Compound	Space group	Case	Functional	Remark	Result	experiment
Ge2Si3	Imm2	-	DFT (r2SCAN)	-	cell parameter a 3.905 angstrom; b-axis lattice constant 3.907 angstrom; length of lattice vector c 27.62 angstrom	-
orthorhombic NiPd	Pmmn	(100) surface plane, 9.4 Å thick film	DFT (PBE)	-	DOS near EF (about ±0.2 eV) 1.790 states/eV per atom; spin polarisation in the vicinity of the Fermi level -79.64 %; largest single-site spin moment (m_max) 0.938 μ_B	-
tetragonal Cu2HgSe4Si	I-4	bismuth atom occupying a silicon lattice site (Bi_Si), sublattice concentration 1/4	vdW-DF	doubtful: it includes the strain energy of another functional's geometry	substitution energy 0.92 eV	-
orthorhombic perovskite HfO3Sr	Pnma	-	r²SCANh	-	calculated Eg (direct) 5.657 eV	HfO3Sr (Pnma): band gap = 6.1 eV (film, spectroscopic ellipsometry)
SnO2	P3121	(0001) surface, 12.5 Å film	DFT (PBEsol)	-	ionisation energy 7.30 eV	SnO2 (P42/mnm): ionisation energy = 7.9 eV (valence band maximum relative to vacuum)
rhombohedral AlN5Sc3Y	R3m	neutral nitrogen self-interstitial (N_i), 30-site supercell, all Δμ = 0 relative to the elemental phases	DFT (PBE)	-	formation energy 2.83 eV	-
monoclinic GeNi2Si	P21/m	(010) surface plane, 3.4 Å thick film	DFT (PBE)	-	avg. NN distance rNN 2.245 angstrom; slab thickness between the outermost nuclei 2.930 angstrom; shortest interatomic distance d_min 2.208 angstrom	-
rhombohedral GeS	R3m	-	DFT (PBE)	-	calculated band-gap energy 0.51 eV	GeS (orthorhombic): band gap = 1.6 eV (indirect)
cubic CuNi	Pm-3m	(110) surface plane, 11.8 Å thick film	DFT (PBEsol)	-	largest single-site spin moment (m_max) 0.365 μ_B	-
Al2SeTe	-	2D sheet	PBE+D3(BJ)	-	calculated band-gap energy 1.80 eV	-
rhombohedral Ge3O8Si	R-3	antimony atom occupying a germanium lattice site (Sb_Ge), sublattice concentration 1/6	SCAN	-	net magnetic moment of the simulation cell (spin only) 0.918 μ_B; largest single-site spin moment (m_max) 0.300 μ_B	-
cinnabar (HgS)	P3221	(10-10) surface plane, 8.3 Å thick film	DFT (PBEsol)	-	ionisation energy 5.77 eV	HgS (phase not stated): ionisation energy = 5.9 eV (photoelectric threshold)
B2 FeRh	Pm-3m	(110) surface, 6.3 Å film	DFT (r2SCAN)	doubtful: it includes the strain energy of another functional's geometry	E_surf 2.11 J/m2	-
trigonal Ge4Si3Sn	P3m1	antimony atom occupying a tin lattice site (Sb_Sn), sublattice concentration 1/4	DFT (PBE)	-	DOS near EF (about ±0.4 eV) 0.140 states/eV per atom	-
Nb3CN2	Immm	(001) surface, 4.7 Å film	DFT (PBE)	-	calculated band-gap energy 0.00 eV	-
alpha-Ga2O3	R-3c	(0001) surface plane, 4.5 Å thick film	revPBE	-	electron affinity χ 3.67 eV	Ga2O3 (β): electron affinity = 4 eV (bulk)